Calculated properties

Compound	Symmetry	Case	expt.	Functional	Remark	Result
monoclinic Zn<sub>2</sub>SiGeN<sub>4</sub>	#7	-	-	HSE06	doubtful: it includes the strain energy of another functional's geometry	enthalpy of mixing ΔH<sub>mix</sub> from the Pna21 end members ZnGeN<sub>2</sub> and ZnSiN<sub>2</sub> 1.924 meV/atom
tetragonal WTiO<sub>4</sub>	#113	-	-	PBE	-	a-axis lattice constant 4.798 angstrom; unit cell dimension c 5.787 angstrom; density ρ 7.373 g cm⁻³; average nearest-neighbor distance 1.975 angstrom; average bond length from Ti to its 6 closest atoms 2.036 angstrom
tetragonal WAl<sub>4</sub>	#87	(110) surface, 9.3 Å film	-	PET-OMat-S (machine-learned potential)	-	surface energy σ 1.60 J/m2
CoSi2	-	(111) film, about 12 Å thick	-	PBE	-	electron work function 5.01 eV
hexagonal TiS (titanium monosulphide)	#187	(11-20) surface, 8.2 Å film	-	r2SCAN+rVV10	-	electron work function 3.73 eV
triclinic ZrTiSi<sub>2</sub>N<sub>4</sub>O<sub>2</sub>	#1	-	-	PBEsol	doubtful: the cell and its end members may not have kept one structure	enthalpy of mixing ΔH<sub>mix</sub> from the Cc end members TiSiN<sub>2</sub>O and ZrSiN<sub>2</sub>O 11.17 meV/atom
dhcp Pd	P63/mmc	(0001) surface, 15.8 Å film	-	r2SCAN	-	D(E) averaged from about 0.2 eV below to about 0.2 eV above E<sub>F</sub> 2.069 states/eV per atom
anatase TiO2	I41/amd	(110) surface, 5.3 Å film	TiO2 (anatase, I41/amd): mean surface energy 0.74 J/m² (anhydrous surface)	SevenNet-l3i5 (machine-learned potential)	-	surface energy σ 0.91 J/m2
GaAlN2	P3m1	C substituting for N (site 5 of 6), 16.7% C	-	PBE0	doubtful	calculated largest gap near E<sub>F</sub> 1.727 eV; total spin magnetic moment of the cell 0.120 Bohr magnetons; largest local magnetic moment (spin contribution) 0.064 Bohr magnetons
orthorhombic WMoN<sub>2</sub>	#25	-	-	PET-OMAD-S (machine-learned potential)	without LO-TO splitting	highest Γ-point phonon frequency 540 cm⁻¹
monoclinic gallium sesquioxide	-	(100) surface, 11.9 Å film	electron affinity 4 eV (single crystal, (100) face, photoemission spectroscopy)	PBE	-	electron affinity 4.75 eV
Si2CO6	C2	-	-	LAK	doubtful: it includes the strain energy of another functional's geometry	enthalpy of formation -2.34 eV atom⁻¹
hexagonal HfZrN<sub>2</sub>	#187	-	-	PBEsol	-	enthalpy of formation -1.94 eV atom⁻¹
trigonal K<sub>3</sub>SO<sub>2</sub>	#143	-	-	PBE	-	enthalpy of formation -1.05 eV atom⁻¹
SnGeCSi5	P1	-	-	LDA	-	D(E) averaged from about 0.4 eV below to about 0.4 eV above E<sub>F</sub> 0.144 states/eV per atom
monoclinic Pt<sub>4</sub>SSe<sub>4</sub>Te<sub>3</sub>	#6	-	-	r2SCAN	-	calculated band gap 0.00 eV
SrCd<sub>2</sub>Sb<sub>2</sub>	-	(11-20) slab, about 9 Å thick	-	WC	-	IP 3.96 eV
bcc elemental tantalum	-	(110) surface, 11.6 Å film	Ta (bcc, Im-3m): mean surface energy 2.9 J/m² (best value, extrapolated to 0 K)	PBEsol	-	surface energy σ 2.62 J/m2
monoclinic Hg<sub>6</sub>SeTe<sub>5</sub>	#8	-	-	PBEsol	-	calculated band gap 0.00 eV
monoclinic In<sub>3</sub>GaSe<sub>3</sub>S	#8	two-dimensional structure, 2 layers	-	r2SCAN+D4	-	calculated band gap 1.56 eV
monoclinic Ga<sub>5</sub>PAs<sub>4</sub>	#8	Ge<sub>As</sub> defect (site 1 of 4), 1 in 20	undoped Ga5PAs4 (alloy, F-43m): band gap 1.62 eV (300 K)	r2SCAN+D3(BJ)-ATM	-	calculated largest gap near E<sub>F</sub> 1.248 eV; calculated energy of the lowest unoccupied state relative to the highest occupied state 0.000 eV
hexagonal MoAl<sub>5</sub>	#182	Ga<sub>Al</sub> defect (site 2 of 3), 1 in 30	-	r2SCAN	-	D(E) averaged from about 0.4 eV below to about 0.4 eV above E<sub>F</sub> 0.189 states/eV per atom
orthorhombic Cu<sub>3</sub>TaSe<sub>2</sub>S<sub>2</sub>	#35	-	-	MACE-MPA-0 (machine-learned potential)	-	mean atomic volume 22.5 Å³/atom
Ga3Ge2	R-3m	(10-11) surface, 7.9 Å film	-	PBE	-	surface energy σ 0.34 J/m2
trigonal MgGeN<sub>2</sub> (magnesium germanium nitride)	#156	-	MgGeN2 (Pna21): band gap 4.28 eV (film, optical transmittance)	HSE06@PBE	-	calculated largest gap near E<sub>F</sub> 1.478 eV; calculated energy of the lowest unoccupied state relative to the highest occupied state 1.478 eV
ε-AuSn<sub>2</sub>	-	(100) surface, 3.5 Å film	-	r2SCAN	-	electron work function 4.52 eV
orthorhombic WTe<sub>2</sub>CrO<sub>12</sub>	#25	-	-	PBE	doubtful: the cell and its end members may not have kept one structure	enthalpy of mixing ΔH<sub>mix</sub> from the Pmm2 end members W<sub>3</sub>CrO<sub>12</sub> and Te<sub>3</sub>CrO<sub>12</sub> -10.96 meV/atom
orthorhombic Mg<sub>2</sub>SnO<sub>4</sub> (magnesium orthostannate)	#55	(100) surface, 13.0 Å film	-	PBE	-	average nearest-neighbor distance 2.016 angstrom; slab thickness between the outermost nuclei 12.54 angstrom; shortest interatomic distance d<sub>min</sub> 1.953 angstrom
trigonal Al<sub>2</sub>NP	#156	(11-20) surface, 15.7 Å film	-	r2SCAN+D4	-	electron affinity 4.23 eV
Li₂CdSiGe₂	R3m	Pb_Li center (site 2 of 2), substituted fraction x = 1/8	-	optB88-vdW	doubtful: it includes the strain energy of another functional's geometry	substitutional energy 2.01 eV
monoclinic GeSi<sub>2</sub>N<sub>4</sub>	#9	V<sub>N</sub> (q = 0) defect (site 2 of 4), 28-atom cell, from the pure elements	-	SevenNet-l3i5 (machine-learned potential)	-	ΔE<sub>f</sub> 3.59 eV
orthorhombic Si<sub>2</sub>N<sub>2</sub>O (disilicon dinitride oxide)	#44	-	Si2N2O (Cmc21): volume 11.81 Å³/atom (diffraction)	MACE-MPA-0+D3(BJ) (machine-learned potential)	-	mean atomic volume 12.3 Å³/atom